Simulation summary

Crystal, Space group, System, Method, Result, observed
BeCrO4 (beryllium chromium oxide), I-4, temperature: 300, "Boltzmann equation in PET-OMat, on a structure that the potential relaxed and DFT didn't", "average lattice thermal conductivity at 300 K from the Boltzmann transport equation with a machine-learned potential 4.15 W/(m·K); largest eigenvalue of the κl tensor at 300 K (MLIP + BTE) 4.33 W/(m·K); smallest eigenvalue of κ_lat (ML potential, phonon BTE, T = 300 K) 3.78 W/(m·K); lattice thermal conductivity anisotropy ratio κ_max/κ_min at 300 K (BTE, machine-learned potential) 1.15; isotopically pure mean κL at 300 K (MLIP, BTE) 4.15 W/(m·K); mean ratio of phonon linewidth to phonon frequency at 300 K from the Boltzmann equation with MLIP force constants 3.7 %", -
RbB3O5, P212121, -, r2SCAN, cell volume per atom 12.5 Å³/atom, volume 12.75 Å³/atom (diffraction)
RbCu4PoS2, P4/mmm, -, r2SCAN, cell volume per atom 20.1 Å³/atom, -
LiNi2B2 (lithium nickel boride), I41/amd, -, r2SCAN, magnetic moment 0.00 μB/atom, -
K4TeSe2, R-3m, -, r²SCAN+rVV10, heat of formation -1.16 eV atom⁻¹, -
Ta2SeS3, P-3m1, -, r2SCAN, width of the photon-energy range with indefinite permittivity 0.32 eV; C* (CIE L*C*h) 23; color coordinate L* 67; colour coordinate a* 7; b* value 22; lowest plasma energy ħω_p over all polarisations 1.14 eV, -
Ti2SnB2 (titanium tin boride), P-6m2, -, PBEsol, heat of formation -0.85 eV atom⁻¹, -
LiSrBi2Br (lithium strontium bismuth bromide), I4/mmm, -, r²SCAN+rVV10, ρ 6.83 g/cm^3; energy above the convex hull of competing phases 40 meV/atom; cohesive energy 3.12 eV atom⁻¹; electronic DOS g(EF) 0.24 per eV per atom, -
Li-Nb-Rh-In compound LiNbRhIn, F-43m, -, "HSE06, on the structure from r²SCAN, of the electrons alone", refractive index n (HSE06) 4.760; optical birefringence from the HSE06 hybrid functional 0.000, -
Sr2PI, R-3m, -, HSE06 with spin-orbit coupling, offset of the lowest direct bandgap above the fundamental bandgap (HSE06 hybrid functional with spin–orbit interaction) 0.15 eV; HSE06 band gap reduction due to spin-orbit coupling 0.04 eV, -
ThZrN2S, P3m1, -, r2SCAN, ρ 7.47 g/cm^3; energy above the convex hull of competing phases 99 meV/atom; cohesive energy 6.86 eV atom⁻¹, -
Er-Mg-Ga compound ErMgGa3, Imma, -, r2SCAN, heat of formation -0.48 eV atom⁻¹, -
KTa3S6 (potassium tantalum sulfide), R-3, -, r²SCAN+rVV10, cell volume per atom 23.6 Å³/atom, -
Ta2Cd6SnC, R-3m, -, PBEsol, magnetic moment 0.00 μB/atom, -
TiMo2C (titanium molybdenum carbide), I4/mmm, "wavelength: 450, thickness: 10", PBE, C* (CIE L*C*h) 3; integrated solar absorptance A_sol of an optically flat surface 45 %; luminous transmittance in daylight (10 nm film) 20 %; width of the photon-energy range with indefinite permittivity 0.00 eV; difference in %R between polarizations (λ = 450 nm) 0 points, -
CuSe2 (copper selenide), Pnnm, -, r²SCAN+rVV10, ρ 6.37 g/cm^3; energy above the convex hull of competing phases -29 meV/atom; cohesive energy 3.33 eV atom⁻¹; electronic DOS g(EF) 0.46 per eV per atom, -
Li-Hf-Au-Zn compound LiHfAuZn, F-43m, -, r2SCAN, magnetic moment 0.00 μB/atom, -
SnICl, Pnma, -, r²SCAN+rVV10, Raman shift of the most intense peak 90 cm-1; Raman scattering efficiency of the strongest peak above 50 cm⁻¹ 2279.1 10⁻⁹ per cm and steradian; combined scattering efficiency of all Raman peaks above 50 cm⁻¹ (longitudinal optical phonons omitted) 7835.4 10⁻⁹ per cm and steradian; contribution of the strongest Raman mode to the total peak area above 50 cm⁻¹ (without longitudinal optical modes) 29 %; maximum phonon frequency ω_max at the Gamma point (no NAC) 223 cm-1, -
LiF2 (lithium fluoride), C2/m, -, r²SCAN+rVV10, magnetic moment 0.00 μB/atom, -
Mg2AlB6 (magnesium aluminum boride), P6/mmm, -, r2SCAN, integrated solar absorptance A_sol of an optically flat surface 38 %; negative of the ratio of the real to the imaginary part of the permittivity at 555 nm 0.00; power reflection coefficient at 555 nm 39 %; luminous transmittance in daylight (10 nm film) 55 %; difference in %R between polarizations (λ = 555 nm) 29 points; second-highest principal plasma energy divided by the highest 1, -
TlSbI4, P21, -, "a calculation of effective masses (r²SCAN on HSE06+D3's structure, without spin-orbit coupling)", "average hole effective mass 1.65 m₀; m*_DOS,e 1.35 m₀; lightest principal electron mass 0.50 m₀; effective electron mass mn* in the direction of largest mass 1.83 m₀; vertical energy gap from the conduction band edge to the next band up 0.02 eV; hole density-of-states effective mass 1.92 m₀", -
SmBiV2O8 (samarium bismuth vanadium oxide), I4132, -, r2SCAN, cell volume per atom 13.9 Å³/atom, -
CuC2N3, Cmcm, -, r²SCAN+rVV10, ρ 2.83 g/cm^3; energy above the convex hull of competing phases 346 meV/atom; cohesive energy 5.33 eV atom⁻¹, -
L12 LuAl3, Pm-3m, element: Al, "PBEsol, harmonic", PBEsol rms displacement of Al along one axis at 298 K 0.083 angstrom, -
Y2PCl2, R-3m, -, r²SCAN+rVV10, ρ 3.77 g/cm^3; energy above the convex hull of competing phases -57 meV/atom; cohesive energy 5.27 eV atom⁻¹; electronic DOS g(EF) 0.24 per eV per atom, -
KBaNb2O6 (potassium barium niobium oxide), P4/mmm, -, r2SCAN, "line resistivity at 8 nm linewidth and 300 K (square cross-section, r2SCAN) 35.6 uOhm cm", -
BiCl3 (bismuth chloride), P-31c, -, r²SCAN+D4, "m*_DOS,e 1.08 m₀; minimum interband spacing to the next-higher band over near-edge electron states 0.00 eV; lightest principal electron mass 0.41 m₀; effective electron mass mn* in the direction of largest mass 0.74 m₀; vertical energy gap from the conduction band edge to the next band up 0.00 eV; hole density-of-states effective mass 0.59 m₀", -
Li-Cu-Al compound Li2CuAl, P42/mmc, -, r²SCAN+rVV10, ρ 3.15 g/cm^3; cohesive energy 2.87 eV atom⁻¹; electronic DOS g(EF) 0.289 per eV per atom, -
K-Hf-Bi compound KHf3Bi5, P6/mmm, -, r²SCAN+rVV10, cell volume per atom 31.8 Å³/atom, -
SrPt3As (strontium platinum arsenide), P4mm, -, r2SCAN, ρ 12.80 g/cm^3; electronic DOS g(EF) 0.64 per eV per atom, -
SrPb(TeO3)2, P1, -, DD-r²SCANH with spin-orbit coupling, excess of the smallest direct bandgap over the fundamental bandgap at the DD-r2SCANH level 0.28 eV, -
MgPdF6 (magnesium palladium fluoride), R-3, -, r2SCAN, cell volume per atom 12.0 Å³/atom, volume 12.06 Å³/atom (diffraction)